DFT results

Q: What does PBEsol give for AuCu5Sn6 [C2/m] (+1% uniaxial strain along [100])?
A: The volume is 19 Å³ per atom.

Q: What does PBEsol give for PbHgSe2 [R-3m] (at 1 GPa)?
A: The volume is 25 Å³ per atom.

Q: What does PBEsol give for B1 RbCl (under biaxial strain of -3% in the (001) plane)?
A: The volume is 33 Å³ per atom.
As measured, unstrained RbCl (Fm-3m) has a volume of 35.63 Å³/atom (diffraction).

Q: What does rigid-ion Morse (force field) give for SiGeO4 [P21/c]?
A: The volume is 9 Å³ per atom.

Task: estimate the PET-OMat-S (machine-learned potential) result for CrWN2 [P-6m2] (-1% biaxial strain in the (0001) plane).
Answer: volume 9 Å³ per atom

Q: What does PBEsol give for tetragonal PbTiO3 [P4mm] (remark: doubtful: it relaxed to a cell whose proportions differ from the given one's by over 8%)?
A: The volume is 13 Å³ per atom.
In experiments on it, the volume is 12.66 Å³/atom (90 K, diffraction).

Task: estimate the PBE+D3 result for Mg2SSe [R3m].
Answer: volume 25 Å³ per atom

Q: What does r2SCAN give for Cs2AgSbBr6 double perovskite [Fm-3m]?
A: The volume is 35 Å³ per atom.

Q: What does PBE give for PtPd2NiGe4 [Pm] (under biaxial strain of -0.75% in the (001) plane)?
A: The volume is 16 Å³ per atom.

Q: What does MACE-MPA-0+D3(BJ) (machine-learned potential) give for HfGeSi2O8 [I-4m2] (-0.8% biaxial strain in the (001) plane)?
A: The volume is 10 Å³ per atom.

Task: estimate the AM05 result for InF3 [R-3c] (at 15 GPa).
Answer: volume 12 Å³ per atom
Measurements on InF3 (R-3c) at ambient pressure find a volume of 15.19 Å³/atom (diffraction).

Q: What does PBE+D3(BJ) give for sulphotsumoite (Bi3Te2S) (under biaxial strain of -2.4% in the (0001) plane)?
A: The volume is 31 Å³ per atom.

Q: What does PBEsol give for CaZn4Cu [Cmmm]?
A: The volume is 16 Å³ per atom.

Task: estimate the BLYP result for MgZn [Pmma].
Answer: volume 18 Å³ per atom

Q: What does GFN1-xTB (tight binding) give for AlB3N4 [R3m] (under an applied pressure of 4.5 GPa)?
A: The volume is 7 Å³ per atom.

Task: estimate the r2SCAN result for TaWCN [P-6].
Answer: volume 11 Å³ per atom

Task: estimate the r2SCAN result for W2CO [Cc] (under an applied pressure of 4 GPa).
Answer: volume 10 Å³ per atom

Task: estimate the r2SCAN+rVV10 result for CsLiCdF4 [P4/mmm].
Answer: volume 19 Å³ per atom

Task: estimate the PBE result for CdHgSSe [R3m].
Answer: volume 28 Å³ per atom

Task: estimate the PBE result for Sn7Si5 [P3m1] (under biaxial strain of -2% in the (0001) plane).
Answer: volume 29 Å³ per atom

Q: What does PBE give for Ti4H5 [P-42m] (under biaxial strain of -1.5% in the (001) plane)?
A: The volume is 9 Å³ per atom.

Task: estimate the PET-OMat-S (machine-learned potential) result for Sr2SnTiO6 [Fm-3m] (under an applied pressure of 10 GPa).
Answer: volume 12 Å³ per atom

Task: estimate the SCC-DFTB (tight binding) result for lonsdaleite (C) (under biaxial strain of -1% in the (0001) plane).
Answer: volume 6 Å³ per atom
Experimentally, unstrained C (P63/mmc) has a volume of 5.56 Å³/atom (diffraction).

Q: What does rigid-ion Morse (force field) give for SnSi3O8 [C2]?
A: The volume is 15 Å³ per atom.